DFT results

Li2HgGeS3Se (Cm) by r2SCAN meta-GGA => volume 22.2 Å³/atom
triclinic AgMnO₅P (P1̄, no. 2) by MACE-MPA-0 (machine-learned potential) => volume 12.1 Å³/atom
triclinic Cd₄CsO₂Rb₃S₄ (P1, no. 1) by DFT (PBEsol) => calculated smallest direct gap 1.568 eV
wurtzite AsIn by DFT (PBEsol) => bulk modulus 56 GPa; vs expt.: AsIn (F-43m): bulk modulus 57.9 GPa (from measured elastic constants)
monoclinic C₇H₃F₂N (P2₁/m, no. 11), P = 3 GPa by GW (G0W0 from PBEsol) => calculated band gap 5.47 eV
orthorhombic Cu₃Ni₂ (Immm, no. 71) by HISS (remark: doubtful: the cell isn't fully relaxed) => density of states within about 0.2 eV of the Fermi level 0.227 states/eV per atom, spin polarisation near the Fermi level -8.26 %, largest spin moment on one atom 0.968 μB
tetragonal Ag₄Sc₅Zn (P4/mmm, no. 123), -4.5% axial strain along [110] at fixed cross-section by HSE06 hybrid DFT => density of states within about 0.2 eV of the Fermi level 0.553 states/eV per atom, uniaxial stress, positive in tension -7.013 GPa
trigonal Fe₂Pt (P3̄m1, no. 164), P = 20 GPa by DFT (PBEsol) => net moment 1.95 μB/atom
BaSn2O3 (C2/c) by mBEEF => calculated band gap 1.40 eV
Al3Sc2In2N7 (I4/mmm) by r2SCAN meta-GGA => mean electron mass 0.35 m_e
BaN6 (P21/m) by vdW-DF3-opt2 => energy of formation -0.30 eV/atom; vs expt.: formation enthalpy -5.3 kcal/mol
orthorhombic C₅GeSi₅Sn (Pmm2, no. 25) by optB88-vdW => density of states within about 0.4 eV of the Fermi level 0.121 states/eV per atom
BaGe3Te4 (Pm), +1.5% biaxial strain in the (100) plane, other dimensions held by TASK => calculated band gap 1.06 eV
rhombohedral CuIO₂Sr₂ (R3̄m, no. 166), (0001) in-plane biaxial strain of -2.4% by GW (G0W0 from r2SCAN) => calculated band gap 3.85 eV
tetragonal Al₈Ga₄La₂PdPt (I4/mmm, no. 139) by vdW-DF3-opt1 => volume 18.8 Å³/atom
ZrTiCo2 (P4/mmm), P4/mmm order with 33% unlike pairs by DFT (PBEsol) => density of states within about 0.4 eV of the Fermi level 1.036 states/eV per atom, energy relative to the Fm-3m order -32.87 meV/atom
Sc6SnGeS4 (C2/m), +2% uniaxial strain along [010] by r2SCAN+rVV10 => density of states within about 0.4 eV of the Fermi level 0.503 states/eV per atom
orthorhombic AgCdTi₄ (Pmmn, no. 59) by r2SCAN meta-GGA => energy of formation -0.06 eV/atom
rhombohedral IrLiO₆Pb₂ (R3, no. 146) by r2SCAN meta-GGA => lattice constant a 5.582 Å, lattice constant c 13.98 Å, density 9.370 g/cm³, mean distance to the nearest neighbour 2.030 Å
LaLuO3 (P3m1) by HSE06@PBE => calculated band gap 6.03 eV; vs expt.: LaLuO3 (Pnma): optical gap 5.6 eV (at an unstated temperature, on a single crystal)
Zr3HfCN3 (P4/mmm) by PET-OMat-S (machine-learned potential) => bulk modulus 238 GPa
rhombohedral F₆OsPb (R3̄m, no. 166) by r2SCAN meta-GGA => volume 13.7 Å³/atom
Ag5PdAl (P1) by r2SCAN meta-GGA => lattice constant a 4.828 Å, lattice constant b 4.994 Å, lattice constant c 5.033 Å, density 9.649 g/cm³, mean distance to the nearest neighbour 2.758 Å, shortest distance from Pd to its first shell of neighbours 2.691 Å
monoclinic AsS₃Y₃ (Cm, no. 8), constrained to the In₃AsS₃ lattice by MS2 => calculated band gap 1.75 eV
orthorhombic Co₆Ir₃MoNb₂ (Pmmm, no. 47), (001) in-plane biaxial strain of +1.2% by DFT (PBEsol) => longest distance from Nb to its first shell of neighbours 2.692 Å, strain normal to the (001) plane -1.099 %
hexagonal Au₂U (P6/mmm, no. 191) by HSE06 hybrid DFT (remark: not the ground state; doubtful: it relaxed to a cell whose proportions differ from the given one's by over 8%) => calculated band gap 0.00 eV
rhombohedral Co₄Ga₃Mg (R3̄m, no. 166) by r2SCAN meta-GGA => lattice constant a 4.054 Å, lattice constant c 19.86 Å, density 8.271 g/cm³, mean distance to the nearest neighbour 2.444 Å
monoclinic As₂GaIn₂P (Pm, no. 6) by PET-OMAD-S (machine-learned potential) => volume 25.5 Å³/atom
trigonal MoS₂Se₂Ti (P3m1, no. 156), +3% axial strain along [112̄0] at fixed cross-section by r2SCAN+D3(BJ) => mean distance to the nearest neighbour 2.458 Å, shortest distance from S to its first shell of neighbours 2.408 Å, longest distance from S to its first shell of neighbours 2.447 Å
Cl (Cmce), at 1.5 GPa by QSGW => calculated smallest direct gap 6.867 eV
trigonal Co₂Nb₃PdSi₃ (P3m1, no. 156) by SevenNet-l3i5 (machine-learned potential) => energy of formation -0.34 eV/atom
cubic HfTaW₂ (Fm3̄m, no. 225) by DFT (PBEsol) => calculated band gap 0.00 eV